Task: estimate the GGA-PBEsol result for tetragonal NbTi2Sb [P4/mmm].
Answer: theoretical band gap 0.00 eV

Task: estimate the DD-r2SCANH with spin-orbit coupling result for wurtz-stannite CdLi2GeO4.
Answer: theoretical band gap 5.73 eV

Task: estimate the G0W0 with spin-orbit coupling result for tetragonal Be2TeSe [P-4m2].
Answer: theoretical band gap 3.01 eV

Task: estimate the HSE result for monoclinic cesium tetrafluoroarsenite [P2_1].
Answer: theoretical band gap 6.21 eV

Q: What does r2SCAN+rVV10 give for monoclinic HgCu2SiTe3Se [Cm]?
A: The theoretical band gap is 0.15 eV.

Task: estimate the r2SCAN+rVV10 result for rhombohedral InCdSbTe [R3m].
Answer: theoretical band gap 0.50 eV

Task: estimate the HSE result for hexagonal Na3Y3B4O12 [P6_3mc].
Answer: theoretical band gap 4.67 eV

Task: estimate the HSE result for Zn4TeSe3 [I-42m].
Answer: theoretical band gap 2.24 eV

Task: estimate the r²SCAN result for tephroite (dimanganese silicate).
Answer: theoretical band gap 2.27 eV

Task: estimate the an optimally tuned hybrid with spin-orbit coupling result for tetragonal MgAg2GeS4 [I-4].
Answer: theoretical band gap 2.92 eV

Task: estimate the TASK result for orthorhombic InCd2AgS4 [Pmn2_1].
Answer: theoretical band gap 2.24 eV

Q: What does r²SCAN give for monoclinic InNi2Ca2 [C2/c]?
A: The theoretical band gap is 0.00 eV.

Task: estimate the DD-r2SCANH with spin-orbit coupling result for orthorhombic BeCdSe2 [Pna2_1].
Answer: theoretical band gap 3.21 eV

Q: What does HSE give for orthorhombic magnesium ditantalate [Pbcn]?
A: The theoretical band gap is 4.79 eV.
Measurements on MgTa2O6 (P42/mnm) find an optical gap of 4.28 eV (at an unstated temperature, from the absorption edge in transmission, on a single crystal).

Q: What does r²SCAN give for rhombohedral Hf2Te3 [R-3]?
A: The theoretical band gap is 0.00 eV.

Q: What does DD-RSH-CAM with spin-orbit coupling give for tetragonal Zn2HgMgS4 [I-42m]?
A: The theoretical band gap is 3.28 eV.

Task: estimate the HSE result for ferroelectric lithium metaniobate.
Answer: theoretical band gap 5.13 eV
Measurements on it find a band gap of 4.0 eV (approximate).

Q: What does GW (G₀W₀@r2SCAN) give for wurtzite AlN [P63mc] (start: r²SCAN)?
A: The theoretical band gap is 6.37 eV.
Experiment gives it a band gap of 6.3 eV (wurtzite, 298 K).

Q: What does HSE give for monoclinic Cd2Si2BiAs3 [C2]?
A: The theoretical band gap is 0.65 eV.

Q: What does r2SCAN0 give for orthorhombic calcium metaborate [Pbcn]?
A: The theoretical band gap is 8.25 eV.

Q: What does HSE give for orthorhombic Ta8RaO14 [Pbam]?
A: The theoretical band gap is 1.02 eV.

Task: estimate the HSE result for orthorhombic AlGaN2 [Pmc2_1].
Answer: theoretical band gap 4.38 eV

Q: What does r2SCAN0 give for Lu4Al2O9 [P21/c]?
A: The theoretical band gap is 6.91 eV.

Task: estimate the HSE result for triclinic SnHf3O8 [P1].
Answer: theoretical band gap 5.36 eV

Task: estimate the HSE result for alpha-trigermanium tetranitride.
Answer: theoretical band gap 3.80 eV

Q: What does HSE give for monoclinic MoSc3N4 [P2/c]?
A: The theoretical band gap is 1.28 eV.

Task: estimate the DD-RSH-CAM with spin-orbit coupling result for rhombohedral BiYO3 [R3c].
Answer: theoretical band gap 4.86 eV
Measurements on BiYO3 (defective fluorite-type cubic, Fm-3m) find a smallest direct gap of 3.6 eV (film, spectroscopic ellipsometry and optical transmission).

Q: What does HSE06+D3 give for AlGeTe3 [P-31m]?
A: The theoretical band gap is 1.35 eV.

Q: What does HSE give for tetragonal GaAg2BS4 [I-4]?
A: The theoretical band gap is 2.82 eV.

Q: What does r²SCAN give for orthorhombic Co3DySi2 [Imma] (remark: 4f levels left out)?
A: The theoretical band gap is 0.00 eV.

Task: estimate the HSE result for monoclinic Cd2Mg2TeSe3 [C2].
Answer: theoretical band gap 2.38 eV

Task: estimate the r²SCAN result for LaIn3N4 [Cm].
Answer: theoretical band gap 0.23 eV